Calculated properties

## orthorhombic ordered Mg$_{0.5}$Zn$_{0.5}$S in Pna2$_{1}$, No. 33
the study of doping limits (r2SCAN+rVV10, against HSE06's band edges) results
p-type doping limit above the valence-band top: 0.09 eV
n-type doping limit below the conduction-band bottom: 0.36 eV

## monoclinic CaGaO$_{2}$Cl in C2/m, No. 12
r2SCAN+rVV10 results
volume: 15.8 Å³/atom

## anti-NiAs-type rhodium monoboride
r2SCAN results
shear modulus: 114 GPa
Young's modulus: 304 GPa

## orthorhombic AgMg$_{2}$GaS$_{4}$ in Pmn2$_{1}$, No. 31
r2SCAN results
shear modulus: 21 GPa
Young's modulus: 56 GPa

## CaYMg6 in P4/mmm, (113) surface
r2SCAN results
surface energy: 0.86 J/m2

## DyPt3Si2(101) slab in #74
r2SCAN results
work function: 4.33 eV

## SmCuIn in P-62m
r2SCAN results
elongation of the equilibrium shape: 1
flatness of the equilibrium shape: 1.045
share of the equilibrium shape on its main form of face: 51 %
mean surface energy of the equilibrium shape: 1.18 J/m²
formation energy of a 5 nm particle: -0.288 eV per atom
sphericity of the equilibrium shape: 0.96

## SmPt2Zn3(10-10) slab in #191
r2SCAN results
remark: on the SmZn side of (10−10), next to Sm and Zn
energy of CH4's fragments side by side in r2SCAN: -0.52 eV

## monoclinic Ag$_{8}$GaAl$_{2}$ (011) surface in P2$_{1}$/m, No. 11
r2SCAN results
surface energy: 0.98 J/m2

## rhombohedral MnCo$_{2}$Al$_{4}$ in R$\bar{3}$m, No. 166
r2SCAN results
magnetic moment: 0.00 μB/atom

## monoclinic Sc$_{2}$Zr$_{2}$Co$_{2}$In$_{5}$ in P2/m, No. 10
r2SCAN results
formation energy: -0.43 eV/atom

## cubic CaAu$_{4}$Sn$_{12}$ (310) surface in Im$\bar{3}$, No. 204
r2SCAN results
surface energy: 0.63 J/m2

## ZrFe3Ge2 in Pmmn
r2SCAN results
shear modulus: 49 GPa
Young's modulus: 130 GPa

## orthorhombic YCrGeO$_{5}$ in Pbam, No. 55
HSE06 results
calculated band gap: 4.81 eV

## příbramite (copper antimony diselenide)
HSE06 results
calculated band gap: 1.22 eV
observed: optical gap 1.04 eV (taken as an indirect gap, at an unstated temperature, by diffuse reflectance, on a powder)

## orthorhombic ZnAlAsSe in Pmm2, No. 25
r2SCAN results
magnetic moment: 0.00 μB/atom

## tetragonal ZrCo$_{2}$B$_{2}$ (112) surface in I4/mmm, No. 139, treated as non-magnetic
r2SCAN results
surface energy: 2.82 J/m2

## TiSiO4 in F-43m, (210) surface
r2SCAN results
remark: may be polar
surface energy: 1.48 J/m2

## tetragonal ordered Cd$_{0.2}$Zn$_{0.8}$Se in I$\bar{4}$m2, No. 119
HSE06 results
formation energy: -0.84 eV/atom

## orthorhombic Sc$_{4}$As$_{3}$Se in Cmmm, No. 65
a learned potential, quasi-harmonic to first order, on a structure that the potential relaxed and DFT didn't results
thermal expansion along c at 300 K by a learned potential: 9.8 10⁻⁶/K

## monoclinic AgCdInS$_{3}$ in Cm, No. 8
r2SCAN results
density: 4.79 g/cm³
energy above competing phases: 16 meV/atom
cohesive energy: 3.16 eV/atom

## Bi2Te3 in P21/m
r2SCAN+rVV10 results
bulk modulus: 26 GPa
observed: Bi2Te3 (R-3m): bulk modulus 28.1 GPa (powder, equation-of-state fit below 3.2 GPa)

## rhombohedral Nd$_{2}$SiI$_{2}$ in R$\bar{3}$m, No. 166
the study of doping limits (r2SCAN+rVV10, against HSE06's band edges) results
n-type doping limit below the conduction-band bottom: -1.54 eV
p-type doping limit above the valence-band top: 0.34 eV

## tetragonal Mg$_{8}$Pd in I4/mmm, No. 139
r2SCAN+rVV10 results
shear modulus: 24 GPa
Young's modulus: 62 GPa

## monoclinic Ta$_{4}$MoS$_{10}$ in Cm, No. 8
r2SCAN+rVV10 results
barrier to sliding: 1.68 meV/Å²
barrier to sliding, at the harder gap if there are two: 1.68 meV/Å²

## ThGe2 in Cmmm, (130) surface
RPBE results
adsorption energy of whole N2 in RPBE: -0.23 eV

## tetragonal potassium tetraperoxotantalate (K$_{3}$Ta(O$_{2}$)$_{4}$) in I$\bar{4}$2m, No. 121
r2SCAN results
calculated band gap: 3.95 eV

## Hg2SnSiP4 in I-4, (110) surface
r2SCAN+rVV10 results
surface energy: 0.93 J/m2

## monoclinic MnPdO$_{4}$ in P2$_{1}$/c, No. 14
r2SCAN results
calculated band gap: 0.49 eV

## tetragonal YSi$_{3}$ in I4/mmm, No. 139, iron interstitial
r2SCAN results
binding energy of one added Fe atom: 0.56 eV
volume that one added Fe atom takes up: 5.7 Å³
change of the cell's net moment with one Fe atom added: 0.00 μB

## triclinic V$_{2}$Si$_{2}$O$_{7}$ in P$\bar{1}$, No. 2
r2SCAN+U results
largest atomic moment: 1.55 μB
magnetisation: 0.00 T
lead of parallel spins over the best other order: -4 meV per magnetic atom

## rhombohedral Hf$_{3}$FeCo$_{8}$ in R3m, No. 160
r2SCAN results
shear modulus: 78 GPa
Young's modulus: 205 GPa